{"compound": "KCu(CO₃)F", "space_group": "Pmc2₁", "method": "r2SCAN+U", "atomic volume [Å³/atom]": 13, "experimental value": "volume = 12.87 Å³/atom (diffraction)"}
{"compound": "H₆TeO₆", "space_group": "P2₁/c", "method": "r2SCAN+rVV10", "hole effective mass along the b axis [m0]": 13, "hole effective mass along a direction 23° from [10−1] [m0]": 13, "hole effective mass along a direction 9° from [101] [m0]": 20}
{"compound": "Sm₃BeCrS₇ (samarium beryllium chromium sulfide)", "space_group": "P6₃", "method": "r²SCAN", "mean atomic spin moment of chromium including its induced spin density [Bohr magnetons]": 2.87}
{"compound": "intermetallic Y₂RuZn₃", "space_group": "R-3m", "method": "r²SCAN", "ρλ along the worst axis [×10⁻¹⁶ Ω m²]": 16.9}
{"compound": "intermetallic V₂MnIr", "space_group": "F-43m", "method": "r²SCAN", "mean atoms-in-molecules (AIM) charge on V [e]": 0.85, "mean atoms-in-molecules (AIM) charge on Mn [e]": 0.40, "mean atoms-in-molecules (AIM) charge on Ir [e]": -2.09}
{"compound": "Na₃Ca₂TaO₆ (sodium calcium tantalum oxide)", "space_group": "Fddd", "method": "r²SCAN", "electron occupation of the 5d subshell per tantalum atom": 2.4, "centre of gravity of the occupied Ta 5d states with respect to the top of the valence band [eV]": -2.85, "electron occupation of the 2p subshell per oxygen atom": 5.2, "centre of gravity of the occupied O 2p states with respect to the top of the valence band [eV]": -1.38}
{"compound": "MgCd₃(SeO₃)₄", "space_group": "P-1", "method": "r²SCAN", "elastic modulus c11 [GPa]": 71.9, "elastic modulus c12 [GPa]": 34.7, "elastic modulus c13 [GPa]": 34.3, "elastic modulus c22 [GPa]": 87.5, "elastic modulus c23 [GPa]": 32.6, "elastic modulus c33 [GPa]": 81.7}
{"compound": "Y₂Ga₃Ge₂ (yttrium gallium germanide)", "space_group": "C2/m", "method": "r²SCAN", "ρλ along the worst axis [×10⁻¹⁶ Ω m²]": 21.7}
{"compound": "Ca2Zn6In", "space_group": "P-3m1", "method": "r²SCAN", "real part of the dielectric constant at a wavelength of 633 nm": -19, "imaginary part of the dielectric function at 633 nm": 16}
{"compound": "AgZnSb (silver zinc antimonide)", "space_group": "Aem2", "method": "HSE06", "theoretical band gap in the presence of spin-orbit coupling [eV]": 0.00}
{"compound": "Fr₄NaBr₅ (francium sodium bromide)", "space_group": "I4", "method": "r2SCAN+rVV10", "zz component of the Fr electric-field-gradient tensor in its principal axis system [×10²¹ V/m²]": -9.59, "francium electric field gradient (EFG) asymmetry parameter": 0.86, "zz component of the Na electric-field-gradient tensor in its principal axis system [×10²¹ V/m²]": 0.29, "sodium electric field gradient (EFG) asymmetry parameter": 0.00, "magnitude of e²qQ/h at the Na site [MHz]": 0.727, "highest-frequency Na NQR line [MHz]": 0.363}
{"compound": "BiSc4Te3", "space_group": "Cmmm", "method": "r2SCAN+rVV10", "bulk elastic modulus [GPa]": 68}
{"compound": "EuMnPO", "space_group": "Pmc2₁", "method": "r²SCAN", "atomic volume [Å³/atom]": 20}
{"compound": "intermetallic PdAu₂Bi₄", "space_group": "R-3m", "method": "r2SCAN+rVV10", "formation enthalpy [eV/atom]": -0.1}
{"compound": "intermetallic TiZnAl", "space_group": "P-6m2", "method": "r²SCAN", "formation enthalpy [eV/atom]": -0.4}
{"compound": "intermetallic MnCuAu₂", "space_group": "I4/mmm", "method": "r²SCAN", "ρλ along the worst axis [×10⁻¹⁶ Ω m²]": 11.6}
{"compound": "LaFe₂Si₂ (lanthanum iron silicide)", "space_group": "I4/mmm", "method": "r²SCAN", "NN Fe–Si separation [angstrom]": 2.38, "NN La–Si separation [angstrom]": 3.20}
{"compound": "Ba₂PdGe₂ (barium palladium germanide)", "space_group": "C2/m", "method": "r²SCAN", "real part of the dielectric constant at a wavelength of 633 nm": 1.9, "imaginary part of the dielectric function at 633 nm": 11}
{"compound": "NbV₂C₂ (niobium vanadium carbide)", "space_group": "R-3m", "method": "r²SCAN", "real part of the dielectric constant at a wavelength of 633 nm": 1.5, "imaginary part of the dielectric function at 633 nm": 24}
{"compound": "intermetallic Sc₂CuAg", "space_group": "P4/mmm", "method": "r²SCAN", "real part of the dielectric constant at a wavelength of 633 nm": -2.4, "imaginary part of the dielectric function at 633 nm": 6.7}
{"compound": "SrCdAsI", "space_group": "R-3m", "method": "r2SCAN+rVV10 shifted to the HSE06 gap", "theoretical absorption onset energy minus bandgap [eV]": 0.47, "energy at which direct absorption first reaches 10 per micrometre [eV]": 2.07, "direct optical absorption coefficient α at λ = 589 nm [per μm]": 10, "theoretical maximum power conversion efficiency of a 0.5 μm thick solar cell from direct absorption [%]": 18.2}
{"compound": "Ca₄MnO₅ (calcium manganese oxide)", "space_group": "I4/m", "method": "r2SCAN+U", "zz component of the Ca electric-field-gradient tensor in its principal axis system [×10²¹ V/m²]": 1.05, "calcium electric field gradient (EFG) asymmetry parameter": 0.80, "magnitude of e²qQ/h at the Ca site [MHz]": 1.03, "highest-frequency Ca NQR line [MHz]": 0.206, "zz component of the Mn electric-field-gradient tensor in its principal axis system [×10²¹ V/m²]": 2.26, "manganese electric field gradient (EFG) asymmetry parameter": 0.00}
{"compound": "ZnCm₆Si₂S₁₄", "space_group": "P3", "method": "r²SCAN", "m_e* [m0]": 1.40}
{"compound": "AgBiOSe", "space_group": "Pca2₁", "method": "r²SCAN", "electron effective mass m_e* along the a direction [m0]": 0.21, "c-axis electron effective mass [m0]": 0.21, "m_e* along b [m0]": 0.40}
{"compound": "Ti3Al", "space_group": "P63/mmc", "method": "r²SCAN", "D(E_F) [per eV per atom]": 0.53}
{"compound": "Tl₅Te₂Cl", "space_group": "I4/mcm", "method": "r2SCAN+rVV10", "effective hole mass parallel to the ab plane [m0]": 0.22, "m*_h,∥c [m0]": 0.26}
{"compound": "intermetallic La₂RhAg", "space_group": "P2₁/m", "method": "r²SCAN", "zz component of the Rh electric-field-gradient tensor in its principal axis system [×10²¹ V/m²]": -5.53, "rhodium electric field gradient (EFG) asymmetry parameter": 0.61, "zz component of the Ag electric-field-gradient tensor in its principal axis system [×10²¹ V/m²]": 6.64, "silver electric field gradient (EFG) asymmetry parameter": 0.46}
{"compound": "Tl₄VCl₆ (thallium vanadium chloride)", "space_group": "P4/mnc", "method": "r2SCAN+U+rVV10", "theoretical E_g^dir [eV]": 1.92, "theoretical band gap in the presence of spin-orbit coupling [eV]": 1.68}
{"compound": "Ru₄Al₃B₂ (ruthenium aluminum boride)", "space_group": "P4/mmm", "method": "r²SCAN", "remark": "metallic, and in good metals electrons carry most of the heat", "electronic part of the thermal conductivity at 300 K derived from the electrical resistivity via the W–F law [W/m-K]": 43, "ratio of bulk modulus to shear modulus": 1.94, "longitudinal elastic wave velocity (v_l) [km/s]": 7.12, "shear wave velocity [km/s]": 3.93, "mean sound velocity v_m [km/s]": 4.38, "T_Debye [K]": 575, "κ_ph,min [W/m-K]": 1.6}
{"compound": "BaLa₂Te₄ (barium lanthanum telluride)", "space_group": "Pnma", "method": "HSE06", "theoretical E_g [eV]": 1.4}
{"compound": "Ca₃Cr₃(PO₄)₄", "space_group": "P-1", "method": "r2SCAN+U", "theoretical volume deformation potential of the minimum direct band gap [eV]": 2.26, "logarithmic derivative of the magnetic moment with respect to volume": 0.05, "bulk modulus under hydrostatic loading [GPa]": 75.5}
{"compound": "monoclinic LaTaO₄", "method": "r2SCAN shifted to the HSE06 gap", "refractive index n (λ → ∞)": 2.09, "ε_∞": 4.38, "real refractive index (589 nm)": 2.14, "static electronic birefringence": 0.033, "birefringence Δn at 589 nm": 0.033, "Abbe number": 34, "experimental value": "electronic permittivity = 4.63 (monoclinic P21/c, ceramic, 300 K, infrared reflectivity fit)"}